How well do first-principles methods describe CaGe3 (I4/mmm)?

### Debye temperature
| source | value | notes |
|---|---|---|
| DFT-r2SCAN | 306 K | calculated |
| expt. | 330 K | calorimetric, low-temperature heat capacity |

### Electron-phonon coupling
| source | value | notes |
|---|---|---|
| DFT-r2SCAN | 0.98 | calculated |
| linear response in r²SCAN | 0.98 | calculated |
| expt. | 0.72 | by McMillan's formula, McMillan formula |

### Band gap
| source | value | notes |
|---|---|---|
| DFT (LDA) | 0.00 eV | calculated |
| vdW-DF3-opt1 | 0.00 eV | calculated |
| DFT-r2SCAN | 0.00 eV | calculated |
| r²SCAN+rVV10 | 0.00 eV | calculated |
| DFT-HSE06 | 0.00 eV | calculated |
| DFT-PBEsol | 0.00 eV | calculated |
| expt. | 0 eV | a metal, no gap |

### Superconducting temperature
| source | value | notes |
|---|---|---|
| DFT-r2SCAN | 7 K | calculated |
| r²SCAN, by McMillan's formula | 7.2 K | calculated |
| r²SCAN, by Allen and Dynes formula | 7.6 K | calculated |
| isotropic Eliashberg theory in r²SCAN | 7 K | calculated |
| expt. | 6.8 K | on a sample synthesised at high pressure |